First-principles data

HSE06 gives ErSc3O6 (I212121) (remark: 4f levels left out) a calculated least direct gap of 5.80 eV. HSE06 predicts that monoclinic gallium antimonate (No. 14) has a calculated least direct gap of 3.20 eV, a density of 6.56 g/cm³ and an energy above competing phases of -100 meV/atom. In the lab, GaSbO4 (tetragonal, P42/mnm) shows a density of 6.57 g/cm³. r2SCAN gives Ba2PN3 (Cmcm) a calculated least direct gap of 1.96 eV. HSE06 predicts that monoclinic SnHg2Cl6 (No. 12) has a calculated least direct gap of 3.46 eV. HSE06 gives trigonal boron trioxide (No. 145) a calculated least direct gap of 8.43 eV. HSE06 predicts that orthorhombic Li2GeI4 (No. 42) has a calculated least direct gap of 1.96 eV and a calculated band gap with spin-orbit coupling of 1.84 eV. HSE06 predicts that orthorhombic Nb3RbO8 (No. 63) has a calculated least direct gap of 4.28 eV. r²SCAN+rVV10 predicts that tetragonal Be4NaP3 (No. 123) has a calculated least direct gap of 1.31 eV. HSE06 predicts that γ-TeO2 (P212121) has a calculated least direct gap of 4.46 eV. In the lab, TeO2 (alpha-TeO2 (paratellurite), P41212) shows a smallest direct gap of 3.79 eV (powder, diffuse reflectance spectroscopy). HSE06 gives rhombohedral Ti3Nd4O12 (No. 148) (remark: 4f levels left out) a calculated least direct gap of 4.57 eV. HSE06 predicts that Rb2AgAuH6 (I4/mmm) has a calculated least direct gap of 2.93 eV. HSE06 predicts that tetragonal lithium calcium germanate (No. 121) has a calculated least direct gap of 6.29 eV.